First-principles data

Compound & Symmetry & System & measured & Method & Remark & Result \\
\hline
Cd3Se2Te & Imm2 & - & - & HSE06 & - & calculated min. direct gap 1.297 eV \\
rubidium potassium technetium oxide Rb$_{2}$KTcO$_{4}$ & I$\bar{4}$, no. 82 & under 5 GPa pressure & - & HSE06 & - & calculated min. direct gap 2.768 eV \\
strontium calcium bismuth sulfide Sr$_{2}$Ca$_{2}$Bi$_{2}$S & I4/mmm, no. 139 & -3% [001] uniaxial strain & - & PBEsol & - & mean atomic volume 32.2 Å3/atom \\
Ti4Pt4SnSi3 & P-43m & - & - & PBEsol & - & mean atomic volume 17.3 Å3/atom \\
intermetallic Pt$_{2}$CuGa & P4/mmm, no. 123 & same cell size and shape as Pt$_{2}$CuAl & - & OFR2 & - & D(E) averaged from about 0.2 eV below to about 0.2 eV above E$_{F}$ 0.191 states/eV per atom; average electron speed at the Fermi level 5.911 10⁵ m/s \\
vanadium pentasulfide (V$_{2}$S$_{5}$) & P2$_{1}$/m, no. 11 & +0.5% (001) biaxial strain & - & LDA & - & strain energy per atom 0.381 meV atom⁻¹; mean in-plane stress σ$_{∥}$ (positive = tensile) 0.655 GPa \\
barium strontium tin sulfide Ba$_{3}$Sr$_{2}$SnS$_{6}$ & C2, no. 5 & - & - & r2SCAN+rVV10+SOC & - & mean atomic volume 29.6 Å3/atom \\
mercury gallium bromide HgGaBr & P3m1, no. 156 & - & - & rev-vdW-DF2 & - & C33 16.59 GPa; C44 11.39 GPa; ν$_{H}$ 0.327; longitudinal wave velocity of the polycrystalline aggregate 1.943 km s⁻¹; transverse sound velocity v$_{t}$ of the polycrystalline aggregate 0.985 km s⁻¹; Debye temperature Θ$_{D}$ from the average sound velocity 105.9 K \\
tetragonal diiron boride & I4/mcm, no. 140 & - & volume = 9.24 Å³/atom (diffraction) & HSE03 & - & mean atomic volume 9.5 Å3/atom \\
Ca2Al2Se5 & P-3m1 & +1% biaxial strain in the (0001) plane & - & HSE06+D3 & - & cell parameter a 4.046 Å; unit cell dimension c 16.70 Å; mass density 3.709 g/cm^3; mean NN distance 2.533 Å; min. Ca–1NN distance 2.857 Å; maximum first-shell bond length around calcium 2.922 Å \\
In$_{2}$GaN$_{2}$As & P3m1, no. 156 & - & - & PBEsol & - & D(E) averaged from about 0.2 eV below to about 0.2 eV above E$_{F}$ 0.092 states/eV per atom \\
ordered Ga$_{0.5}$Al$_{0.5}$Sb$_{0.75}$As$_{0.25}$ & Pmm2, no. 25 & - & - & HISS & - & calculated min. direct gap 1.423 eV \\
ordered AlP$_{0.2}$As$_{0.8}$ & R3m, no. 160 & - & - & HSE06 & - & calculated electronic band gap 2.05 eV \\
MgScNO & Pmma, no. 51 & - & - & PBEsol & - & bulk modulus B$_{0}$ 142 GPa \\
ZnN6 & C2 & - & - & PET-OMat-S (machine-learned potential) & - & lowest zone-center optical phonon frequency (negative if imaginary) 50.03 1/cm \\
Mn3N & P-6m2 & - & - & PBEsol & without LO-TO splitting & maximum zone-center phonon frequency (no LO-TO splitting) 604 1/cm \\
BCl3 & P63/m & at 2 GPa & - & HSE06+D3 & - & calculated electronic band gap 5.85 eV \\
ordered Zn$_{0.25}$Cd$_{0.5}$Hg$_{0.25}$S$_{0.75}$Se$_{0.25}$ & Pm, no. 6 & - & - & PBEsol & - & hole conductivity effective mass (directional harmonic mean) 0.171 m_0; G$_{VRH}$ 18.94 GPa; VRH Young's modulus 51.46 GPa; highest Gamma-point phonon wavenumber of the calculated cell 295.8 1/cm; ΔH$_{mix}$ relative to Cd$_{3}$HgS$_{3}$Se (Pm) and Zn$_{3}$HgS$_{3}$Se (Pm) 9.485 meV atom⁻¹; ν$_{H}$ 0.359 \\
thortveitite-type lutetium pyrosilicate & - & - & - & vdW-DF-C09 & doubtful: it includes the strain energy of another functional's geometry & enthalpy of formation -3.33 eV/atom \\
Ta5Rh & Cmmm & - & - & r2SCAN & - & mass density 16.23 g/cm^3; mean NN distance 2.774 Å; cell parameter a 4.644 Å; b-axis lattice constant 13.60 Å; unit cell dimension c 3.264 Å; avg. NN distance at the Rh site (8 neighbors) 2.800 Å \\
ordered Mg$_{0.2}$Cd$_{0.8}$S$_{0.4}$Se$_{0.6}$ & R3m, no. 160 & -1.5% [0001] uniaxial strain & - & Hartree-Fock & - & mean atomic volume 28.7 Å3/atom \\
ZnTeO4 & P2/c & +3.6% biaxial strain in the (010) plane & - & PBEsol & - & strain energy per atom 22.02 meV atom⁻¹; mean in-plane stress σ$_{∥}$ (positive = tensile) 8.447 GPa \\
Ru3Sb & P63/mmc & - & - & PBEsol & - & D(E) averaged from about 0.2 eV below to about 0.2 eV above E$_{F}$ 1.596 states/eV per atom; G$_{VRH}$ 30.62 GPa; VRH Young's modulus 88.36 GPa; C11 299.8 GPa; C12 249.8 GPa; C13 200.5 GPa \\
Hf3ZrC & Pm-3m & - & - & LDA & - & G$_{VRH}$ 66.36 GPa; VRH Young's modulus 174.2 GPa; C11 246.2 GPa; C12 109.4 GPa; C44 65.03 GPa; ν$_{H}$ 0.313 \\
calcium lanthanum niobium oxide Ca$_{2}$LaNbO$_{6}$ & R$\bar{3}$, no. 148 & - & - & WC & - & mean atomic volume 14.3 Å3/atom \\
intermetallic MoPd$_{3}$ & P6$_{3}$/mmc, no. 194 & - & - & SOGGA11 & - & Debye temperature Θ$_{D}$ from the average sound velocity 349.5 K \\
intermetallic Ti$_{2}$Pt & I4/mmm, no. 139 & - & - & LDA & - & Debye temperature Θ$_{D}$ from the average sound velocity 366.8 K \\
ordered In$_{0.2}$Ga$_{0.8}$P$_{0.2}$Sb$_{0.8}$ & R3m, no. 160 & - & - & WC & - & D(E) averaged from about 0.2 eV below to about 0.2 eV above E$_{F}$ 0.065 states/eV per atom \\
ordered Sc$_{0.5}$In$_{0.25}$Ga$_{0.25}$N & C2/m, no. 12 & - & - & HSE06 & - & mean atomic volume 11.1 Å3/atom \\
CdTlGaSe2Te2 & C2 & - & - & HSE06 & - & calculated electronic band gap 1.18 eV \\
Sb4Se3 & R-3m & - & - & rVV10 & - & C44 26.06 GPa; ν$_{H}$ 0.272 \\
palladium platinum silver sulfide Pd$_{3}$PtAg$_{2}$S$_{6}$ & P$\bar{3}$m1, no. 164 & under 8 GPa pressure & - & HSE06 & without LO-TO splitting & maximum zone-center phonon frequency (no LO-TO splitting) 379 1/cm \\